compound; symmetry; observed; theory; volume [Å³/atom]
Li2O; Fm-3m; volume 8.19 Å³/atom (diffraction); rigid-ion Morse (force field); 8